HfTaNbC3 in P3m1, -2% uniaxial strain along [0001] | rev-vdW-DF2 | density of states within about 0.2 eV of the Fermi level: 0.257 states/eV per atom | energy relative to the unstrained cell: 6.798 meV/atom | uniaxial stress, positive in tension: -9.523 GPa
orthorhombic Mo₂P₄TaW in Pmm2 | WC | density of states within about 0.2 eV of the Fermi level: 0.379 states/eV per atom
Nb2CN in Pmm2, +2% biaxial strain in the (100) plane | DFT-r2SCAN | density of states within about 0.2 eV of the Fermi level: 0.558 states/eV per atom | mean Fermi velocity: 3.620 10⁵ m/s | energy relative to the unstrained cell: 18.72 meV/atom | mean in-plane stress, positive in tension: 12.84 GPa
tetragonal FeO₂Sr in P4/mmm, on the lattice of CaFeO2 | DFT-PBE | density of states within about 0.2 eV of the Fermi level: 0.473 states/eV per atom | mean Fermi velocity: 3.485 10⁵ m/s | spin polarisation near the Fermi level: -62.31 % | largest spin moment on one atom: 2.787 μB; vs lab value: unstrained FeO2Sr (P4/mmm): ordered moment = 3.6 μB (for Fe, 10 K, neutron powder diffraction)
TiS2 in P-3m1, -2.4% biaxial strain in the (0001) plane | LDA (VWN) | density of states within about 0.2 eV of the Fermi level: 0.243 states/eV per atom | mean Fermi velocity: 4.205 10⁵ m/s
cubic In₃Mg in Pm-3m | DFT (LDA) | density of states within about 0.2 eV of the Fermi level: 0.375 states/eV per atom | mean Fermi velocity: 13.01 10⁵ m/s
orthorhombic GeNdSi in Imma, -4.5% biaxial strain in the (001) plane | DFT-PBE (remark: doubtful) | density of states within about 0.2 eV of the Fermi level: 1.223 states/eV per atom | spin polarisation near the Fermi level: 65.46 % | energy relative to the unstrained cell: 17.86 meV/atom
orthorhombic BCCuRu in Amm2 | DFT-r2SCAN | density of states within about 0.2 eV of the Fermi level: 0.404 states/eV per atom | mean Fermi velocity: 3.773 10⁵ m/s
hexagonal titanium monoselenide (TiSe) in P6₃/mmc, +2.4% biaxial strain in the (0001) plane, other dimensions held | r2SCAN+rVV10 | density of states within about 0.2 eV of the Fermi level: 0.734 states/eV per atom | energy relative to the unstrained cell: 14.28 meV/atom | mean in-plane stress, positive in tension: 5.300 GPa
tetragonal GaRu₃ in I4/mmm, on the lattice of Mn3Ga | DFT-PBEsol | density of states within about 0.2 eV of the Fermi level: 1.169 states/eV per atom | mean Fermi velocity: 3.369 10⁵ m/s
tetragonal AsRbSe₂Sr₃ in P4/mmm, -1% biaxial strain in the (001) plane | DFT-r2SCAN | density of states within about 0.2 eV of the Fermi level: 0.184 states/eV per atom | energy relative to the unstrained cell: 1.901 meV/atom | mean in-plane stress, positive in tension: -0.773 GPa
trigonal AuBrPSb in P3m1, at 2 GPa | DFT (LDA) | density of states within about 0.2 eV of the Fermi level: 0.377 states/eV per atom
tetragonal BaNiS₂ in P4/nmm | MS2 (remark: doubtful) | density of states within about 0.2 eV of the Fermi level: 0.316 states/eV per atom
TiNbMo2 in Imm2, +1.6% uniaxial strain along [100] | DFT-PBE | density of states within about 0.2 eV of the Fermi level: 0.875 states/eV per atom | mean Fermi velocity: 4.097 10⁵ m/s | energy relative to the unstrained cell: 3.082 meV/atom | uniaxial stress, positive in tension: 3.529 GPa
FePd2PtNi4 in P4mm | DFT-r2SCAN | density of states within about 0.2 eV of the Fermi level: 0.983 states/eV per atom | spin polarisation near the Fermi level: -68.46 % | largest spin moment on one atom: 3.278 μB
rock-salt lanthanum monotelluride in Fm-3m | AM05 | density of states within about 0.2 eV of the Fermi level: 0.702 states/eV per atom | mean Fermi velocity: 6.284 10⁵ m/s
rhombohedral AsGaInN in R3m | PW91 | density of states within about 0.2 eV of the Fermi level: 0.280 states/eV per atom
tetragonal AlI₂Ti₅ in I4/mmm | PBE+D3(BJ) (remark: doubtful: the average over energy may be far from the value at the Fermi level itself, and can even change the other way) | density of states within about 0.2 eV of the Fermi level: 1.014 states/eV per atom
hexagonal MoN₅W₄ in P-6m2 | DFT-PBEsol (remark: doubtful) | density of states within about 0.2 eV of the Fermi level: 0.556 states/eV per atom
trigonal CSi₄Sn in P3m1, +1.6% biaxial strain in the (0001) plane | rev-vdW-DF2 | density of states within about 0.2 eV of the Fermi level: 0.161 states/eV per atom
VHfS2Se2, sheet | DFT-PBE | density of states within about 0.2 eV of the Fermi level: 0.452 states/eV per atom | spin polarisation near the Fermi level: 80.73 % | largest spin moment on one atom: 1.265 μB
monoclinic GeNiPtSi in P2₁/m, +3% uniaxial strain along [100], other dimensions held | DFT-PBEsol | density of states within about 0.2 eV of the Fermi level: 0.368 states/eV per atom
cubic Cs₃Sr in Pm-3m | optB88-vdW | density of states within about 0.2 eV of the Fermi level: 1.250 states/eV per atom | mean Fermi velocity: 3.032 10⁵ m/s | shear modulus (Hill average): 1.45 GPa | Young's modulus (Hill average): 3.86 GPa | elastic constant C11: 4.49 GPa | elastic constant C12: 3.37 GPa
rhombohedral Al₂As₂Mg in R-3m | DFT-PBE | density of states within about 0.2 eV of the Fermi level: 0.054 states/eV per atom | shear modulus (Hill average): 34.22 GPa | Young's modulus (Hill average): 86.25 GPa | elastic constant C11: 113.3 GPa | elastic constant C12: 33.54 GPa | elastic constant C13: 32.76 GPa